Task: estimate the DFT (r2SCAN) result for BeGa2SnAs4 in I-4.
Answer: volume per atom 22.6 Å³/atom

Task: estimate the DFT (r2SCAN) result for CuHfZr3Ta3O16 in P1.
Answer: volume per atom 10.8 Å³/atom

Task: estimate the r²SCAN+D4 result for Ac2HPO2 in Cm.
Answer: volume per atom 19.2 Å³/atom

Q: What does HSE06+D3 give for WMo3Se2S6 in R3m?
A: The volume per atom is 17.2 Å³/atom.

Task: estimate the DFT (r2SCAN) result for RaIn4Se7 in C2/c.
Answer: volume per atom 34.4 Å³/atom

Task: estimate the DFT (r2SCAN) result for Y4Si3H4Br4F10 in P-1.
Answer: volume per atom 17.8 Å³/atom

Task: estimate the r²SCAN+rVV10 result for KGaO2 in Ima2.
Answer: volume per atom 15.2 Å³/atom
Experimentally, KGaO2 (Pbca) has a volume of 15.07 Å³/atom (diffraction).

Q: What does r²SCAN+rVV10 give for KInTe2 in I4/mcm?
A: The volume per atom is 33.9 Å³/atom.
As measured, KInTe2 (I4/mcm) has a volume of 33.53 Å³/atom (diffraction).

Task: estimate the DFT (r2SCAN) result for Ge5Si in Pbam.
Answer: volume per atom 22.9 Å³/atom

Q: What does DFT (r2SCAN) give for Ca7Pb6La2Ge6Si3O34 in Pm?
A: The volume per atom is 15.1 Å³/atom.

Task: estimate the r²SCAN+U result for Fe5O8 in Cc.
Answer: volume per atom 10.7 Å³/atom

Q: What does DFT (r2SCAN) give for Na5Nd4Ge4O16F in I-4?
A: The volume per atom is 13.8 Å³/atom.

Q: What does DFT-PBEsol give for Sc3BN in R-3m?
A: The volume per atom is 14.7 Å³/atom.

Task: estimate the DFT-PBEsol result for MnBeB3 in P2/m.
Answer: volume per atom 7.5 Å³/atom

Q: What does DFT-PBEsol give for Ni3InGa2 in P212121?
A: The volume per atom is 13.3 Å³/atom.

Task: estimate the r²SCANh result for Li5Sc4WIr4CuSn5 in I-4.
Answer: volume per atom 16.2 Å³/atom

Q: What does DFT (r2SCAN) give for Sc3GaN in Pm-3m?
A: The volume per atom is 16.7 Å³/atom.

Task: estimate the r²SCAN+U result for NiPd4O5 in Ama2.
Answer: volume per atom 12.2 Å³/atom

Task: estimate the r²SCANh result for Ti9SiO20 in Cmmm.
Answer: volume per atom 10.0 Å³/atom

Q: What does DFT-PBEsol give for TiWN2 in P63/mmc?
A: The volume per atom is 9.6 Å³/atom.

Q: What does DFT (r2SCAN) give for Ca2InPb in Fm-3m?
A: The volume per atom is 29.3 Å³/atom.

Q: What does r²SCAN+rVV10 give for CuCd in Pm-3m?
A: The volume per atom is 15.4 Å³/atom.

Task: estimate the DFT (r2SCAN) result for YNiBi in P42/mmc.
Answer: volume per atom 22.6 Å³/atom

Task: estimate the DFT (r2SCAN) result for ScMn2Ge2 in I4/mmm.
Answer: volume per atom 16.6 Å³/atom